compound & space group & case & method & remark & top zone-centre optical mode [1/cm] & experiment \\
\hline
As1 Cd1 N1 Th1 & R$\bar{3}$m, no. 166 & - & SevenNet-0+D3(BJ) (machine-learned potential) & without LO-TO splitting & 548 & - \\
PtCu3 & Cmmm & - & optPBE-vdW & without LO-TO splitting & 239 & - \\
intermetallic Nb$_2$Cr$_3$Mo & R$\bar{3}$m, no. 166 & (0001) in-plane biaxial strain of -0.5% & PET-OMat-S (machine-learned potential) & without LO-TO splitting & 379 & - \\
Co$_2$Al$_2$Si (cobalt aluminum silicide) & P$\bar{3}$m1, no. 164 & uniaxial strain ∥ [0001]: -1% & DFT-HSE06 & without LO-TO splitting & 405 & - \\
Ge & P4$_3$2$_1$2, no. 96 & +3% biaxial (001) strain at constant perpendicular cell length & DFT-PBEsol & without LO-TO splitting & 261 & unstrained Ge (diamond, Fd-3m): highest zone-centre phonon = 300.7 cm⁻¹ (single crystal, 298 K, Raman scattering) \\
intermetallic Mg$_2$LaZn$_2$ & I4/mmm, no. 139 & (110) in-plane biaxial strain of -2% & vdW-DF2 & doubtful: the differences between the cells may be largely numerical noise or rounding; without LO-TO splitting & 289 & - \\
intermetallic La$_2$AgAu & R3m, no. 160 & - & DFT-PBEsol & without LO-TO splitting & 116 & - \\
intermetallic NiPtAl$_2$ & P4/mmm, no. 123 & uniaxial strain ∥ [001]: -0.8% & DFT-r2SCAN & without LO-TO splitting & 343 & - \\
MoSi$_2$ (molybdenum silicide) & Cmcm, no. 63 & - & HSEsol & without LO-TO splitting & 383 & MoSi2 (I4/mmm): highest zone-centre phonon = 440 cm⁻¹ (Raman scattering) \\
intermetallic IrPt$_4$ & I4/m, no. 87 & uniaxial strain ∥ [110]: +1% & DFT-PBEsol & without LO-TO splitting & 180 & - \\
Ge1 Pb2 Te3 & P$\bar{3}$m1, no. 164 & pressurized to 2 GPa & DFT (LDA) & without LO-TO splitting & 152 & - \\
intermetallic LaYCu$_2$ & P4/mmm, no. 123 & - & DFT-PBEsol & without LO-TO splitting & 153 & - \\
Au2CdSnSeSTe2 & Cm & - & PET-MAD-S 1.6 (machine-learned potential) & without LO-TO splitting & 275 & - \\
Ag2 S3 Sc2 Se1 & C2, no. 5 & (001) in-plane biaxial strain of -1% & DFT-r2SCAN & without LO-TO splitting & 353 & - \\
CuInSe$_2$ (copper indium selenide) & P3m1, no. 156 & - & DFT-PBEsol & without LO-TO splitting & 226 & CuInSe2 (I-42d): highest zone-centre phonon = 212 cm⁻¹ (unpolarised far-infrared reflectivity) \\
CsZnAs (cesium zinc arsenide) & P$\bar{6}$m2, no. 187 & - & vdW-DF3-opt2 & without LO-TO splitting & 227 & - \\
CsPdO6Br & P312 & - & DFT-PBEsol & without LO-TO splitting & 647 & - \\
LaO$_2$ (lanthanum oxide) & C2/m, no. 12 & - & DFT-r2SCAN & without LO-TO splitting & 870 & - \\
CdHg$_2$Zn$_2$Se$_5$ (cadmium mercury zinc selenide) & I$\bar{4}$m2, no. 119 & - & DFT-r2SCAN & without LO-TO splitting & 214 & - \\
Cr$_3$WSb$_8$ (chromium tungsten antimonide) & P422, no. 89 & -3.6% biaxial (110) strain at constant perpendicular cell length & DFT-r2SCAN & without LO-TO splitting & 235 & - \\
MgCdZn$_3$Se$_5$ (magnesium cadmium zinc selenide) & Imm2, no. 44 & - & PET-MAD-S 1.6 (machine-learned potential) & without LO-TO splitting & 332 & - \\
Cd1 Mg2 O8 Pt2 Zn1 & Imm2, no. 44 & - & DFT-r2SCAN & without LO-TO splitting & 685 & - \\
intermetallic Fe$_2$NiPd & Cmmm, no. 65 & keeping the Fe$_2$PtPd lattice & DFT-PBEsol & without LO-TO splitting & 246 & - \\
intermetallic Li$_3$Al & Fm$\bar{3}$m, no. 225 & - & DFT-PBEsol & without LO-TO splitting & 388 & - \\
Cd1 S3 Te1 Zn3 & Cm, no. 8 & +3% [100] uniaxial strain, lateral dimensions fixed & Stillinger-Weber (force field) & without LO-TO splitting & 424 & - \\
LiZrRuSb & F-43m & - & PET-OMAD-S (machine-learned potential) & without LO-TO splitting & 372 & - \\
β-GaSe & P63/mmc & -1% biaxial strain in the (10-10) plane & HSE06+D3 & without LO-TO splitting & 315 & unstrained GaSe (hexagonal layered (beta), P63/mmc): highest zone-centre phonon = 306.4 cm⁻¹ (single crystal, Raman scattering) \\
TlGa$_3$Al$_2$P$_6$ (thallium gallium aluminum phosphide) & P3m1, no. 156 & - & DFT-PBEsol & without LO-TO splitting & 451 & - \\
MgCdHgS$_3$ (magnesium cadmium mercury sulfide) & Imm2, no. 44 & - & DFT-PBEsol & without LO-TO splitting & 345 & - \\
WO$_3$ (tungsten oxide) & P$\bar{4}$2$_1$m, no. 113 & (100) in-plane biaxial strain of -0.75% & DFT-PBEsol & without LO-TO splitting & 1035 & - \\
HfZrSnS$_6$ (hafnium zirconium tin sulfide) & R3, no. 146 & pressurized to 1 GPa & HSE06+D3(BJ) & without LO-TO splitting & 350 & - \\
N1 S1 & P2$_1$/c, no. 14 & pressurized to 1.5 GPa & HSE06+D3 & without LO-TO splitting & 1013 & - \\